Simulation summary

HSE06+D3 gives Cs₂MgSe₈Sn₃ in P2₁2₁2₁, #19 a formation energy per atom of -0.87 eV/atom.

LAK gives Au₂K₂S₄Sn in P-1, #2 a V/N of 28.2 Å³ per atom. Experiment gives it a volume of 26.85 Å³/atom (diffraction).

LDA gives alpha-ThC2 in C2/c a V/N of 14.8 Å³ per atom. In experiments on it, the volume is 14.69 Å³/atom (diffraction).

PBE0 predicts that thio-LISICON Li₄GeS₄ has a length of lattice vector a of 14.033 Å, a b-axis lattice constant of 7.735 Å and a c-axis lattice parameter of 6.167 Å. Experimentally, it has a = 14.034, b = 7.755, c = 6.15 Å (diffraction, on the paper's own axes).

AFQMC, under hydrostatic pressure gives B2 cesium bromide (on the r2SCAN+rVV10 structure) (remark: in a supercell of 4 atoms, carried to the infinite crystal by the RPA) a bulk modulus B of 20 GPa. As measured, it has a bulk modulus of 16.7 GPa.

revPBE+D3 gives AlB2-type YB2 in P6/mmm a formation energy per atom of -0.68 eV/atom.

revPBE+D3 predicts that EuPd₂Si₂ in I4/mmm, #139 (remark: the same as without the splitting, since it is a metal in revPBE+D3) has a top Γ-point phonon frequency ν_max with the long-range dipole-dipole (LO-TO) correction of 415 1/cm.

LDA predicts that barium magnesium niobate in P-3m1, #164 has a calculated band gap of 2.88 eV.

vdW-DF2 predicts that molybdenum antimonide in Im-3m, #229 has a V/N of 25.1 Å³ per atom.

PBE gives tetragonal AuBr₃Cs perovskite in I4/mmm, #139 a length of lattice vector a of 7.937 Å and a c-axis lattice parameter of 11.794 Å. In the lab, AuBr3Cs (I4/mmm) shows a = 7.787 Å (tetragonal distorted perovskite, single crystal, 298 K, single-crystal X-ray diffraction).

r²SCAN gives PbB4O7 in Pmn21 a formation energy per atom of -2.41 eV/atom. When it is measured, the formation enthalpy is -2858 kJ/mol (298 K).

rev-vdW-DF2 gives K2NiF4-type strontium orthotitanate a length of lattice vector a of 3.890 Å and a c-axis lattice parameter of 12.593 Å. Experiment gives Sr2TiO4 (I4/mmm) a = 3.884, c = 12.6 Å (K2MgF4 type).

r²SCAN gives Heusler HfRu₂Sn a formation energy per atom of -0.69 eV/atom.

B3LYP predicts that defect chalcopyrite zinc indium telluride (on the r2SCAN+rVV10 structure) has a calculated minimum direct band gap of 1.99 eV. In experiments on it, the smallest direct gap is 1.87 eV (reflectivity).

rev-vdW-DF2 gives wurtzite BeO in P63mc a longitudinal sound velocity of 11.9 km/s, a transverse sound velocity of 7.26 km/s and a θD of 1248 K. When it is measured, the longitudinal speed of sound is 12.05 km/s (bromellite, polycrystal, 298 K, ultrasonic interferometry), the transverse speed of sound is 7.41 km/s (298 K) and the Debye temperature is 1173 K (approximate).

PBE+D3 gives Al₃CeNi₂ in P6/mmm, #191 a spin magnetic moment of Ce of 0.00 μB.

RPBE predicts that GeMg₂Se₄ in Pnma, #62 has a length of lattice vector a of 13.816 Å, a b-axis lattice constant of 8.054 Å and a c-axis lattice parameter of 6.454 Å.

PBE0 gives orthorhombic perovskite strontium plumbate a formation energy per atom of -1.73 eV/atom. As measured, it has a formation enthalpy of -949.4 kJ/mol (powder, 298.15 K, isoperibol solution calorimetry in 6M HCl).

mBJ predicts that Cu3SbSe3 in Pnma (on the r2SCAN structure) has a calculated minimum direct band gap of 0.92 eV.

r2SCAN0 predicts that lanthanum copper oxysulfide in P4/nmm, #129 has a calculated band gap of 3.92 eV. Measurements on it find a band gap of 3.14 eV (tetragonal, direct).

HSE06+D3 predicts that tin thiohypodiphosphate in Pc, #7 has a formation energy per atom of -0.43 eV/atom.

vdW-DF2 predicts that Ce2O3 in P-3m1 (remark: in its own antiferromagnetic order) has a magnetic moment of 0.00 Bohr magnetons per atom.

r2SCANh gives PdPb2 in I4/mcm a θD of 146 K. Experimentally, it has a Debye temperature of 152 K (calorimetric, low-temperature specific heat).

RPBE predicts that Pb₃Sc₅ in P6₃/mcm, #193 has a V/N of 25.4 Å³ per atom. Measurements on it find a volume of 23.90 Å³/atom (diffraction).